Within MACE-MPA-0 (machine-learned potential), Sn3Ge2Si7 (P3m1) (-2% biaxial strain in the (11-20) plane) is found to have a mean atomic volume of 23.9 Å^3/atom.
Within r2SCAN, the Ni-Pd-Au-Sn compound NiPd3Au2Sn8 (Pm) is found to have a mean atomic volume of 21.4 Å^3/atom.
Within BLYP, the Pd-Al-Sn compound Pd2AlSn (P21/c) (-2.4% uniaxial strain along [001], other dimensions held) (remark: doubtful) is found to have a density of electronic states g(E) within roughly 0.4 eV on either side of the Fermi level of 0.277 states/eV per atom.
manganese rhodium tungsten oxide (MnRh2WO8) (Cmmm) (-3.6% biaxial strain in the (100) plane, other dimensions held) was studied in PBEsol (remark: doubtful), where its strain energy per atom equals 62.16 meV/atom and its average in-plane normal stress (+ tensile, − compressive) equals -28.62 GPa.
D019 SnTi3 (+0.75% uniaxial strain along [0001]) was studied in PBEsol, where its strain energy per atom equals 0.321 meV/atom and its uniaxial stress (+ tensile, − compressive) equals 1.454 GPa.
Within MVS, manganese iron nitride (MnFe3N4) (P-43m) is found to have a density of electronic states g(E) within roughly 0.2 eV on either side of the Fermi level of 0.541 states/eV per atom, a spin polarisation near the Fermi level of 1.39 % and a highest spin magnetic moment among all atomic sites of 3.343 μ_B.
Within PBEsol, Pt4Ru4Mo4W3Ta (Immm) (-3% biaxial strain in the (001) plane) is found to have a mean atomic volume of 14.3 Å^3/atom.
SnGeSi7C3 (Cm) (-1.5% biaxial strain in the (001) plane) was studied in r2SCAN, where its mean atomic volume equals 15.4 Å^3/atom.
Within r2SCAN, Al5SeP4 (R-3m) is found to have a mean atomic volume of 16.8 Å^3/atom.
Within HSE06, samarium manganese germanide (SmMnGe) (P4/nmm) is found to have a density of electronic states g(E) within roughly 0.2 eV on either side of the Fermi level of 0.522 states/eV per atom, a spin polarisation near the Fermi level of -13.98 % and a highest spin magnetic moment among all atomic sites of 5.904 μ_B.
Within HSE06, L12-ordered Pt3Co (+2% biaxial strain in the (110) plane) is found to have a net magnetization of 0.77 Bohr magnetons per atom. Measurements on unstrained Co0.25Pt0.75 (Pm-3m) find a saturation moment per atom of 0.61 μB.
Within PET-OMat-S (machine-learned potential), CaOsCoC2 (I-4m2) is found to have a compression modulus of 116 GPa.